First-principles data

formula  space group  system  method  remark  result  observed
trigonal magnesium germanium nitride  P3m1  +3% (0001) biaxial strain  RPBE  -  lowest optical phonon at the zone centre (negative if imaginary) 163.8 cm⁻¹  -
In2GaAs3  Imm2  -  LDA  doubtful  elastic Debye temperature 266.0 K  -
orthorhombic ordered Ge0.75Si0.25O2  Cmmm  +3% (001) biaxial strain  HSE06@PBE  -  calculated smallest direct gap 3.851 eV  -
cubic TiMoRe2  Fm-3m  -3% (110) biaxial strain  PBE  without LO-TO splitting  highest zone-center phonon frequency 310 cm⁻¹  -
fluorite zirconia  -  -  PBE  -  volume 11.2 Å³ per atom  volume = 11.34 Å³/atom (diffraction)
As2InB3N6  P3m1  -  PBE+D3(BJ)  -  density 4.325 g/cm³; mean distance to the nearest neighbour 1.782 Å; lattice constant a 2.687 Å; lattice constant c 23.41 Å; mean distance from the In site to its 3 nearest neighbours 2.285 Å  -
rhombohedral ordered KAl1.5Ga1.5  R3m  -  PBE+D3  -  density of states within about 0.2 eV of the Fermi level 0.262 states/eV per atom  -
PdPtAu2  P-6m2  -  LDA (VWN)  -  density of states within about 0.2 eV of the Fermi level 0.551 states/eV per atom; mean Fermi velocity 6.270 10⁵ m/s  -
tetragonal MnCoPd  I4mm  -  MACE-MPA-0 (machine-learned potential)  doubtful: it relaxed to a cell whose proportions differ from the given one's by over 8%; without LO-TO splitting  highest zone-center phonon frequency 205 cm⁻¹  -
K5AgSe3  P-62m  -  r2SCAN  -  calculated smallest direct gap 1.503 eV  -
SiGe15  P3m1  -1% biaxial strain in the (0001) plane  Tersoff (force field)  -  volume 22.1 Å³ per atom  -
HfZrTi2O8  Pm  +1% uniaxial strain along [001]  RPBE  doubtful  hole mass (harmonic mean over directions) 2.774 m_e  -
Ca4ZnO5  I4/mmm  +3% uniaxial strain along [001]  rigid-ion Morse (force field)  -  energy relative to the unstrained cell 7.910 meV/atom; uniaxial stress, positive in tension 6.158 GPa  -
delafossite copper scandium oxide  R-3m  -  PBE  -  density 4.480 g/cm³; mean distance to the nearest neighbour 1.912 Å; lattice constant a 3.244 Å; lattice constant c 17.14 Å; mean distance from the Sc site to its 6 nearest neighbours 2.132 Å  a = 3.216, c = 17.089 Å (diffraction)
trigonal lanthanum yttrium oxide  P3m1  -  HSE06@PBE  -  calculated smallest direct gap 6.275 eV  -
tetragonal Ba122  -  +2.4% (001) biaxial strain  PBEsol  -  strain normal to the (001) plane -3.182 %  -
tetragonal YSc2InN4  P4mm  7.5 GPa  PBE  -  mean electron effective mass 0.25 electron masses  -
CuPt-ordered Ga0.5Al0.5As  -  +2% (0001) biaxial strain  PW91  -  energy relative to the unstrained cell 8.510 meV/atom; mean in-plane stress, positive in tension 2.788 GPa  -
monoclinic Ti2Nb3N5  C2/m  +1% [100] uniaxial strain  PBEsol  -  density of states within about 0.2 eV of the Fermi level 0.423 states/eV per atom; energy relative to the unstrained cell 0.903 meV/atom; uniaxial stress, positive in tension 3.094 GPa  -
anti-Ruddlesden–Popper Ba4As2O  I4/mmm  -  TASK  -  calculated smallest direct gap 1.728 eV  -
rocksalt terbium nitride  -  -0.8% [111] uniaxial strain  PBE  -  net magnetic moment 3.03 μB per atom  unstrained TbN (Fm-3m): saturation moment per atom = 3.15 μB (0 K)
monoclinic Hf2TiNiSi4  Pm  -  PBE  -  volume 15.4 Å³ per atom  -
hexagonal LuCuSn  P63mc  -1.6% (10-10) biaxial strain  r2SCAN  -  lattice constant c 7.011 Å; density 9.864 g/cm³; mean distance to the nearest neighbour 2.708 Å; shortest distance from Sn to its first shell of neighbours 2.651 Å; longest distance from Sn to its first shell of neighbours 3.230 Å; strain normal to the (10-10) plane 1.020 %  unstrained LuCuSn (P63mc): a = 4.464, c = 7.09 Å (powder and single-crystal XRD)
orthorhombic CdHgPBr  Pmm2  under uniaxial strain of +1.5% in the [010] direction, other dimensions fixed  HSE06@PBE  -  calculated smallest direct gap 1.798 eV  -
trigonal HfSi4C5  P3m1  -  PET-OMat-S (machine-learned potential)  -  volume 11.6 Å³ per atom  -
orthorhombic Ba3HfTi2O9  Pmm2  -  PBE0  -  calculated smallest direct gap 4.702 eV  -
trigonal Al3As2P  P3m1  -  LDA  -  volume 21.6 Å³ per atom  -
rhombohedral ThPb  R-3m  -  r2SCAN+SOC  -  mean Fermi velocity 4.863 10⁵ m/s  -
monoclinic BaB2S4  Cc  -  RPBE  -  mean electron effective mass 1.23 electron masses  -
rhombohedral LiFe6Ga4  R-3m  -1.5% (0001) biaxial strain  PBEsol  -  volume 12.4 Å³ per atom  -
ScGaN2  R-3m  -  MACE-MPA-0 (machine-learned potential)  -  elastic constant C44 93.91 GPa  -
tetragonal vanadyl molybdate  P4/n  -1.2% (001) biaxial strain  rev-vdW-DF2  -  strain normal to the (001) plane 0.983 %  -